compound	space group	system	method	remark	result	experiment
Pb2NiPoO6	C2/m	-	r2SCAN+U	-	net spin moment 0.00 μB/atom	-
Lu2Co3Ir	P63/mmc	no spin	r²SCAN	-	average volume per atom 14.7 A^3/atom	-
KSr3GeCl3	Pm-3m	-	HSEsol	-	E_f -1.76 eV per atom	-
Na6O2Se	Fm-3m	-	r²SCAN	-	E_f -1.23 eV per atom	-
LuZr2Te2	I4mm	-	GGA-PBE	-	net spin moment 0.00 μB/atom	-
C40 VSi2	-	-	r²SCAN	-	E_f -0.47 eV per atom	formation enthalpy = -112.4 kJ/mol (powder, high-temperature calorimetry)
Ba2ReTcO6	Fm-3m	-	HSE	-	net spin moment 0.00 μB/atom	-
BaPd5Pb3	Cmcm	no spin	r²SCAN	-	calculated VBM–CBM gap 0.00 eV	-
Mn2Fe2Ge	P4/nmm	-	r²SCAN	-	net spin moment 0.00 μB/atom	-
MnFe2Ir3	P-3m1	-	r²SCAN	the magnetic order is undecided	largest local moment 3.74 μ_B; magnetization 0.61 T; magnitude of the spin polarisation P at the Fermi energy 52 %; min(E_non-FM) − E_FM -81 meV per magnetic atom	-
Mn4FeCr3F20	P-1	-	r2SCAN+U	-	largest local moment 4.17 μ_B; magnetization 0.77 T; min(E_non-FM) − E_FM -22 meV per magnetic atom	-
BaAlPa2N5	Immm	-	r²SCAN	-	average volume per atom 14.2 A^3/atom	-
Ba2BiAcO6	Fm-3m	-	r2SCAN, harmonic	-	minimum optical phonon frequency at q = 0 (r2SCAN, imaginary given as negative) -156 cm^-1; highest zone-centre mode frequency from r²SCAN, neglecting LO–TO splitting 688 cm^-1; lowest cell-doubling phonon frequency (r2SCAN, negative if imaginary) -143 cm^-1; r²SCAN minimum phonon frequency (negative if imaginary, otherwise set to 0) -156 cm^-1; r²SCAN maximum phonon frequency ω_max 690 cm^-1; frequency of the octahedral tilting phonon from r2SCAN (imaginary values given as negative) -156 cm^-1	-
LaSeCl	P63/mmc	-	HSEsol	-	calculated minimum direct energy gap 2.36 eV; mass density 5.79 g/cm³; E_hull (compound itself excluded from the hull) 209 meV per atom	-
Gd2CuBi2	P63mc	-	r²SCAN	-	E_f -0.74 eV per atom	-
Mn2TiO4(OH)2	C2/m	-	r2SCAN+U	-	E_f -2.11 eV per atom	-
CoBe4B	F-43m	-	r²SCAN	-	shear elastic modulus 123 GPa; Young modulus 296 GPa	-
La2NiRhO6	P21/c	-	r²SCAN	-	E_f -2.44 eV per atom	-
CrSi2O6	P42/mnm	-	r2SCAN+U	-	calculated VBM–CBM gap 0.17 eV	-
Ca2ZrTe4	Cmmm	-	r²SCAN	-	calculated minimum direct energy gap 0.65 eV	-
MnNCl	Pmmn	-	the learned potential PET-OMATPES, at its own relaxed structure and not DFT's	-	volume after relaxation with a machine-learning potential only 15.73 A^3/atom; MLFF formation energy at the MLFF-optimized geometry -0.768 eV per atom; ML-potential energy above competing phases at the potential's own optimised structure 264 meV per atom	-
CoPdF6	R-3	-	r2SCAN+U fit to orders	-	magnon bandwidth W from a fit to the energies of magnetic configurations 6 meV; Curie–Weiss temperature Θ_CW from exchange parameters fitted to magnetic orderings 22 K; magnon stiffness by total-energy mapping analysis 27 meV Å²	-
Li4CrF6	Cmmm	-	r2SCAN+U	-	average volume per atom 9.9 A^3/atom	-
K2BaSnSe4	I-42m	-	r²SCAN	-	mass density 4.29 g/cm³; E_hull (compound itself excluded from the hull) 17 meV per atom; cohesive energy 3.53 eV per atom	K2BaSnSe4 (trigonal): density = 4.142 g/cm³ (single crystal, 153 K, calculated from X-ray cell)
CaMgNi6C2	P4/mmm	-	GGA-PBE	-	calculated VBM–CBM gap 0.00 eV	-
Cs2AgZnF6	P42/mnm	-	r²SCAN	the magnetic order is undecided	largest local moment 0.53 μ_B; magnetization 0.00 T; min(E_non-FM) − E_FM -0.9 meV per magnetic atom	-
CaOsN2	R-3m	-	r2SCAN+rVV10	-	average volume per atom 11.4 A^3/atom	-
PdBi	Pm-3m	-	r²SCAN	-	average volume per atom 21.1 A^3/atom	PdBi (P63/mmc): volume = 22.04 Å³/atom (diffraction)
Cs2BaCdSb2	Pmc21	-	HSE	-	calculated VBM–CBM gap 0.85 eV	-
LiOsO4	C2/m	-	r²SCAN	-	average volume per atom 10.9 A^3/atom	-
orthorhombic CaZrO3	Pnma	-	r²SCAN	-	mass density 4.62 g/cm³; E_hull (compound itself excluded from the hull) -20 meV per atom; cohesive energy 6.85 eV per atom	density = 4.621 g/cm³ (perovskite type, X-ray cell volume)
La2Fe2Co12Zn3	R32	-	r²SCAN	-	E_f -0.02 eV per atom	-